AsInLi [P3̄m1] was studied in B1WC, where its atomic volume equals 22.2 Å^3/atom.
S₅TaV [P1̄] was studied in DFT (LDA), where its density of states N(E) averaged over approximately EF ± 0.4 eV equals 0.515 states/eV per atom.
AsBa₂O₆Ta [Fm3̄m] was studied in DFT (r2SCAN), where its D_calc equals 7.294 g cm⁻³, its mean distance to the closest neighbouring atom equals 2.196 Å, its a equals 8.294 Å and its average nearest-neighbor distance at the 6-coordinate As site equals 2.156 Å.
Cd₃MgSe₆Zn₂ [P3m1] was studied in PET-MAD-S 1.6 (machine-learned potential), where its GH equals 18.52 GPa, its E_VRH equals 49.57 GPa, its C11 equals 75.23 GPa, its C12 equals 38.67 GPa, its C13 equals 35.04 GPa and its C33 equals 93.08 GPa.
Within HSE06+D3, Al₂Se₅Zn₂ [P3̄m1] is found to have a D_calc of 4.780 g cm⁻³, a mean distance to the closest neighbouring atom of 2.434 Å, an a of 3.821 Å, a lattice parameter c of 15.93 Å and an average nearest-neighbor distance at the 6-coordinate Zn site of 2.633 Å.
Sr3ZnN2O [P4/mmm] was studied in vdW-DF3-opt1, where its reciprocal of the direction-averaged inverse hole effective mass equals 0.643 m0.
Within DFT-PBEsol, Cu₈NiPt [P2/m] is found to have a Debye temperature from elastic constants of 376.8 K.
Ti3Bi [Pm-3n] was studied in DFT (r2SCAN), where its atomic volume equals 18.5 Å^3/atom.
Within hybrid DFT (HSE06), Al₂InP₃ [P3m1] (at 3 GPa) is found to have a calculated Eg^dir of 2.956 eV.
theta-Al₂O₃ (+2% biaxial strain in the (001) plane) was studied in rigid-ion Morse (force field), where its atomic volume equals 9.2 Å^3/atom. Experimentally, unstrained Al2O3 (C2/m) has a volume of 9.37 Å³/atom (diffraction).
KAgSbCl6 [C2] was studied in r2SCAN+SOC, where its E_form equals -1.12 eV atom⁻¹.
Within hybrid DFT (HSE06), GaGeRu [F4̄3m] is found to have a lowest zone-centre optic mode frequency (negative when imaginary) of 175.3 cm^-1.
Cu₂PdZn₄ [I4/mmm] (on the lattice of Ir2PdZn4) was studied in DFT (r2SCAN), where its density of states N(E) averaged over approximately EF ± 0.2 eV equals 0.361 states/eV per atom.
AlBP₂ [Pmn2₁] was studied in DFT (r2SCAN) (remark: without LO-TO splitting), where its highest-frequency Γ mode without LO–TO splitting equals 684 cm^-1.
CdF₄Tl₂ [I4/mmm] (on the lattice of Tl2ZnF4) was studied in hybrid DFT (HSE06), where its calculated Eg^dir equals 4.606 eV.
Within hybrid DFT (HSE06), CoF₆Sn [R3̄] is found to have an atomic volume of 14.6 Å^3/atom. In the lab, it shows a volume of 13.65 Å³/atom (diffraction).
C₃V₂W [Amm2] was studied in DFT (LDA), where its density of states N(E) averaged over approximately EF ± 0.2 eV equals 0.858 states/eV per atom and its maximum local spin moment equals 0.000 μB.
Within CHGNet 0.3.0+D3(BJ) (machine-learned potential), Ba₂O₅W [Pnma] (+3.6% uniaxial strain along [100], other dimensions held) is found to have an elastic strain energy of 5.962 meV atom⁻¹ and an axial stress under uniaxial loading (tensile positive) of 3.151 GPa.
KTe [Pbam] (-1.6% biaxial strain in the (001) plane) was studied in DFT (r2SCAN), where its elastic strain energy equals 2.024 meV atom⁻¹ and its mean biaxial stress (tension positive) equals -0.576 GPa.
CdPbSr₂Te₄ [P2/m] was studied in HISS+SOC, where its calculated band gap equals 1.62 eV.
Within DFT-PBEsol, AlLa₃S [Pm3̄m] (on the lattice of La3ScS) is found to have a lowest zone-centre optic mode frequency (negative when imaginary) of -30.87 cm^-1.
Within rVV10, Cl₂PtTe [P2₁/m] is found to have an atomic volume of 26.1 Å^3/atom.
Al₃RhRu₂ [P4/mmm] was studied in DFT-PBEsol, where its atomic volume equals 13.1 Å^3/atom.
Al₂As₃In₃Sb₂ [R3m] was studied in MACE-MPA-0 (machine-learned potential) (remark: without LO-TO splitting), where its highest-frequency Γ mode without LO–TO splitting equals 324 cm^-1.
Within DFT (r2SCAN), Cd₂MgS₃SeZn [Cm] is found to have a D_calc of 4.239 g cm⁻³, a mean distance to the closest neighbouring atom of 2.432 Å, an a of 13.50 Å, a b-axis length of 4.077 Å, a lattice parameter c of 7.069 Å and a ∠(a, c) of the conventional cell of 99.62 °.
La₄O₄PbSn₃ [I4mm] was studied in DFT-PBEsol, where its atomic volume equals 22.9 Å^3/atom.
Within DFT-PBEsol, BeZnTe2 [Pmc21] is found to have a Debye temperature from elastic constants of 267.8 K.
Within rev-vdW-DF2, CdPbS₃Sn [Pmn2₁] is found to have an E_mix (ref. Pb₂SnS₃ and Cd₂SnS₃, both Pmmn) of 6.591 meV atom⁻¹.
AgO₃Se [P2₁/m] (+4.5% biaxial strain in the (001) plane) was studied in HISS, where its calculated Eg^dir equals 3.249 eV, its elastic strain energy equals 20.45 meV atom⁻¹ and its mean biaxial stress (tension positive) equals 5.251 GPa.
Within SevenNet-l3i5+D3(BJ) (machine-learned potential), AgI₃Na₂ [Immm] is found to have a GH of 8.42 GPa, an E_VRH of 22.69 GPa, a Poisson's ratio (Voigt–Reuss–Hill average) of 0.348, an isotropic aggregate VP of 2.732 km s⁻¹, a polycrystalline transverse sound velocity of 1.319 km s⁻¹ and a Debye temperature from elastic constants of 141.1 K.
Within MACE-MPA-0 (machine-learned potential), CsO₄OsRb [I4̄] is found to have a GH of 3.15 GPa, an E_VRH of 8.94 GPa, a C11 of 34.43 GPa, a C12 of 14.25 GPa, a C13 of 11.36 GPa and a C33 of 22.54 GPa.
CsKNaP [P3̄m1] was studied in hybrid DFT (HSE06), where its a equals 5.189 Å, its lattice parameter c equals 12.65 Å, its D_calc equals 2.545 g cm⁻³ and its mean distance to the closest neighbouring atom equals 3.257 Å.